DFT results

calcium tin oxide (Pnma)
functional: a hybrid's calculation of manganese's light (HSE06 ΔSCF on r2SCAN+U's structure, scaled to measurement)
luminescence energy of divalent manganese: 2.044 eV

calcium titanium oxide Ca₂Ti₃O₈ (C2/m)
functional: a hybrid's calculation of manganese's light (HSE06 ΔSCF on r2SCAN+U's structure, scaled to measurement)
luminescence energy of divalent manganese: 1.789 eV